{"compound": "B11 TiAg", "space_group": "P4/nmm, #129", "experiment": "formation enthalpy -0.01658 eV/atom (powder, direct synthesis calorimetry)", "method": "PBEsol", "formation energy [eV per atom]": -0.08}
{"compound": "Sr2Pd2Ga", "space_group": "Fdd2", "method": "PBEsol", "formation energy [eV per atom]": -0.67}
{"compound": "Mo6AlPt", "space_group": "P-4m2, #115", "system": "2 + 2 superlattice", "method": "PBEsol", "formation energy [eV per atom]": -0.17}
{"compound": "Hg4SrBiAs", "space_group": "R-3m, #166", "system": "2 + 2 superlattice", "method": "MS-B86bl", "remark": "doubtful: it includes the strain energy of another functional's geometry", "formation energy [eV per atom]": -0.24}
{"compound": "D019 Ti3Sn", "space_group": "P63/mmc", "method": "rSCAN", "remark": "doubtful: it includes the strain energy of another functional's geometry", "formation energy [eV per atom]": -0.33}
{"compound": "ZrTaCo", "space_group": "Fmmm", "method": "MACE-MPA-0 (machine-learned potential)", "formation energy [eV per atom]": -0.22}
{"compound": "Ta2S", "space_group": "P4/nmm, #129", "method": "rVV10", "formation energy [eV per atom]": -0.61}
{"compound": "Ca2Mg2TaNbN6", "space_group": "C2, #5", "system": "1 + 1 superlattice", "method": "MS-B86bl", "remark": "doubtful: it includes the strain energy of another functional's geometry", "formation energy [eV per atom]": -0.96}
{"compound": "FeNiZn4CdAg", "space_group": "Pmmm", "system": "1 + 1 superlattice", "method": "PET-OMat-S (machine-learned potential)", "formation energy [eV per atom]": 0.04}
{"compound": "Mo4Ir2PtAg", "space_group": "Pmm2", "method": "vdW-DF-C09", "remark": "doubtful: it includes the strain energy of another functional's geometry", "formation energy [eV per atom]": -0.13}
{"compound": "NiPdAl", "space_group": "P4/mbm, #127", "system": "1 + 1 superlattice", "method": "LDA", "remark": "doubtful: it includes the strain energy of another functional's geometry", "formation energy [eV per atom]": -0.39}
{"compound": "Zr2Sn2S5Se2Te", "space_group": "P3m1, #156", "system": "2 + 2 superlattice", "method": "BEEF-vdW", "remark": "doubtful: it includes the strain energy of another functional's geometry", "formation energy [eV per atom]": -0.87}
{"compound": "Nb2Ru4TiAl", "space_group": "P4/mmm, #123", "system": "2 + 2 superlattice", "method": "r2SCAN", "formation energy [eV per atom]": -0.62}
{"compound": "CoMoAs2", "space_group": "P63/mmc, #194", "method": "r2SCAN", "formation energy [eV per atom]": -0.28}
{"compound": "SrLaCo", "space_group": "Cmcm, #63", "method": "r2SCAN+rVV10", "formation energy [eV per atom]": 0.13}
{"compound": "MnCo3Al2Ga2", "space_group": "P4mm, #99", "system": "2 + 2 superlattice", "method": "PBEsol", "formation energy [eV per atom]": -0.41}
{"compound": "TaAlSi", "space_group": "P21/m", "system": "4 + 4 superlattice", "method": "PET-OMat-S (machine-learned potential)", "formation energy [eV per atom]": -0.26}
{"compound": "VCoSi", "space_group": "P63/mmc, #194", "method": "PBEsol", "formation energy [eV per atom]": -0.57}
{"compound": "Rb6TeSe5", "space_group": "P31m, #157", "method": "LDA", "formation energy [eV per atom]": -0.92}
{"compound": "CrFeIr6", "space_group": "P4/mmm, #123", "system": "1 + 1 superlattice", "method": "SCAN", "remark": "doubtful: it includes the strain energy of another functional's geometry", "formation energy [eV per atom]": -0.22}
{"compound": "LaAuSbBi", "space_group": "Pmm2, #25", "method": "r2SCAN", "remark": "doubtful: it includes the strain energy of another functional's geometry", "formation energy [eV per atom]": -0.78}
{"compound": "TiNi2SiGe", "space_group": "I4mm, #107", "system": "1 + 1 superlattice", "method": "r2SCAN", "formation energy [eV per atom]": -0.52}
{"compound": "stannic selenide", "space_group": "I-42d, #122", "experiment": "SnSe2 (P-3m1): formation enthalpy -124.7 kJ/mol (298 K)", "method": "r2SCAN", "formation energy [eV per atom]": -0.38}
{"compound": "Ti2Sn", "space_group": "P63/mmc", "method": "r2SCAN", "formation energy [eV per atom]": -0.38}
{"compound": "Co2InS2", "space_group": "I4/mmm, #139", "method": "LDA", "remark": "doubtful: it includes the strain energy of another functional's geometry", "formation energy [eV per atom]": -0.46}
{"compound": "LaTaFeSn2", "space_group": "Cmme, #67", "system": "1 + 1 superlattice", "method": "r2SCAN", "formation energy [eV per atom]": -0.19}
{"compound": "CuAgCd10", "space_group": "P4/mmm, #123", "system": "2 + 2 superlattice", "method": "PET-OMat-S (machine-learned potential)", "formation energy [eV per atom]": 0.01}
{"compound": "HfTiCu3", "space_group": "P4mm, #99", "system": "1 + 1 superlattice", "method": "r2SCAN", "remark": "doubtful: it includes the strain energy of another functional's geometry", "formation energy [eV per atom]": -0.13}
{"compound": "LaYTa2O8", "space_group": "Cm, #8", "system": "2 + 2 superlattice", "method": "r2SCAN", "formation energy [eV per atom]": -3.53}
{"compound": "Ca2MgBeSb2H2", "space_group": "P3m1, #156", "system": "2 + 2 superlattice", "method": "TM", "formation energy [eV per atom]": -0.55}
{"compound": "NaCaSb", "space_group": "F-43m, #216", "method": "r2SCAN+D3(BJ)", "formation energy [eV per atom]": -0.95}
{"compound": "Y2C3N6", "space_group": "C2/m, #12", "method": "LDA", "remark": "doubtful: it includes the strain energy of another functional's geometry", "formation energy [eV per atom]": -1.08}